DFT results

compound	space group	experiment	theory	remark	B0 [GPa]
TaTi4C5	R-3m	-	GFN1-xTB (tight binding)	-	266
antifluorite K2Se	-	-	DFT-PBE	-	16
GaAl3As2SbP	Pm	-	DFT-PBEsol	-	69
ordered CuGaSe1.5S0.5	No. 139	-	SevenNet-0 (machine-learned potential)	-	81
zinc-blende GaAs	F-43m	bulk modulus = 76.9 GPa (extrapolated to 0 K)	DFT-PBEsol	-	69
ordered Ga0.2Al0.8As0.6Sb0.4	No. 160	-	PET-OMat-S (machine-learned potential)	-	56
ordered In0.25Ga0.75Sb	No. 215	-	WC	-	49
Sc4Pd3PtSb4	P-43m	-	DFT-PBEsol	-	114
BiSb3S3Te3	Cm	-	PET-OMat-S+D3(BJ) (machine-learned potential)	-	34
Mo5Ti2	No. 69	-	MACE-MPA-0 (machine-learned potential)	-	225
ordered LiMgAs0.25P0.75	No. 215	-	MACE-MPA-0 (machine-learned potential)	-	59
BiCo4Zr4Sb3	No. 215	-	PET-OMat-S (machine-learned potential)	-	117
Mg2ZnCuO4	Pm	-	MACE-MPA-0 (machine-learned potential)	-	105
ordered CuInS0.5Se1.5	No. 5	-	PET-MAD-S 1.6 (machine-learned potential)	-	60
Ni2Fe	No. 47	-	EAM (force field)	-	271
Zn3Hg3Te5Se	No. 157	-	Stillinger-Weber (force field)	-	50
SnCdSb2	No. 160	-	PET-OMAD-S (machine-learned potential)	-	41
ordered LuSi2Ta0.5Nb0.5O8	No. 115	-	DFT-PBEsol	-	223
Cd6SeS5	No. 157	-	PET-OMAD-S (machine-learned potential)	-	59
HfNF	No. 2	-	DFT-PBE	-	106
ordered YSc0.5In0.5N2	No. 12	-	PET-OMat-S (machine-learned potential)	-	161
Au2PdPt12	No. 12	-	EAM (force field)	-	245
ordered AgIn0.5Ga0.5Te2	No. 82	-	DFT-r2SCAN	-	44
MoTiWS6	No. 156	-	GFN1-xTB (tight binding)	doubtful: it relaxed to a cell whose proportions differ from the given one's by over 8%	57
ordered Sn0.375Si0.375Ge0.25	No. 8	-	PET-MAD-S 1.6 (machine-learned potential)	-	57
SnCuAg2	No. 6	-	DFT-PBEsol	-	108
Mo3V	No. 65	-	DFT-PBEsol	-	260
Al4Sb3As	P-43m	-	DFT-PBE	-	53
ordered Ga0.5Al0.5Sb0.75As0.25	No. 156	-	PET-MAD-S 1.6 (machine-learned potential)	-	55
AlGdO3	No. 12	AlGdO3 (orthorhombic perovskite, Pnma): bulk modulus = 191 GPa (single crystal, single-crystal XRD)	MACE-MPA-0 (machine-learned potential)	-	140
In6Ga6TeS2Se9	P31m	-	PET-OMAD-S+D3(BJ) (machine-learned potential)	-	35
LuLa2Cs3S6	No. 12	-	PET-OMat-S (machine-learned potential)	-	38